Within HSE12, Cd4ZnHgS6 in Cm is found to have an onset of strong absorption (10 per μm) of 3.463 eV, a reflectance at 589 nm of 18.32 %, a refractive index at 589 nm of 2.497, an extinction coefficient at 589 nm of 0.003, a refractive index at 193 nm of 2.640 and an extinction coefficient at 193 nm of 0.930. A (100) film of V5Mo2 (about 9 Å thick ({332} on the underlying cubic axes), with Cr for the outermost V) was studied in HSE06, where its work function equals 4.15 eV. Within r²SCAN, the (001) tetragonal SrCo₄Ge₆ surface in I4̄2m (t_film = 4.3 Å) is found to have a surface energy of 1.44 J/m². The (100) surface of Ru3RhAl4 in I4/mmm (6.3 Å film) was studied in HSE06, where its computed band gap equals 0.00 eV. Within HSE06, monoclinic Bi₄P₄TeS₃ in Pm (remark: doubtful: it includes the strain energy of another functional's geometry) is found to have an energy of formation of 0.02 eV per atom. Within HSE12, the (101) tetragonal Sr₄SnP surface in P4/mmm (t_film = 4.4 Å) is found to have a density of states within about 0.2 eV of the Fermi level of 0.415 states/eV per atom. Ti5Mn4Cu in P4/mmm was studied in SOGGA (remark: doubtful: the run may have ended in a false, metastable or unconverged electronic or spin state), where its density of states within about 0.2 eV of the Fermi level equals 1.171 states/eV per atom and its largest spin moment on one atom equals 0.000 μB. Within HSE06, Zr2Ir3PtSi4 in C222 is found to have a density of states within about 0.4 eV of the Fermi level of 0.273 states/eV per atom. Within HSE06@PBE, the (010) orthorhombic SnSiO₄ surface in Cmmm (t_film = 6.4 Å) is found to have a computed band gap of 3.47 eV. Within r2SCAN+SOC, the (112̄0) hexagonal HfCuZn surface in P6̄m2 (t_film = 12.8 Å) is found to have a work function of 4.53 eV. Within TASK, ilmenite nickel titanate in R3̄ (remark: not the ground state) is found to have a largest spin moment on one atom of 1.671 μB. In the lab, NiTiO3 (R-3) shows an ordered moment of 2.25 μB (powder, for Ni, neutron diffraction). Within LDA, the (0001) hexagonal VRh₃ surface in P6₃/mmc (t_film = 6.4 Å) is found to have a work function of 5.10 eV. Neutral Zn at an interstitial site in cubic Cu₃AsS₄ in P4̄3m (32-atom supercell) was studied in LDA (remark: doubtful: a label or description may not fit the structure that was computed), where its density of states within about 0.4 eV of the Fermi level equals 0.323 states/eV per atom. Within HSE06, the (100) monoclinic Co₂Cu₅ surface in C2/m (t_film = 12.3 Å) (remark: doubtful: the cells may be in different spin or electronic states, so their differences needn't come from the stated change) is found to have a work function of 4.36 eV. Within OFR2, tetragonal Hf₂GeAs₃ in P4̄m2 is found to have a density of states within about 0.4 eV of the Fermi level of 0.313 states/eV per atom. Within PBEsol, a (112̄0) slab of NiAuIn₂ (~8 Å thick, outermost In replaced by Ag) is found to have a mean distance to the nearest neighbour of 2.572 Å, a height between the outermost atoms of 6.337 Å and a distance from a replaced site to the nearest atom of the rest of the film of 2.595 Å.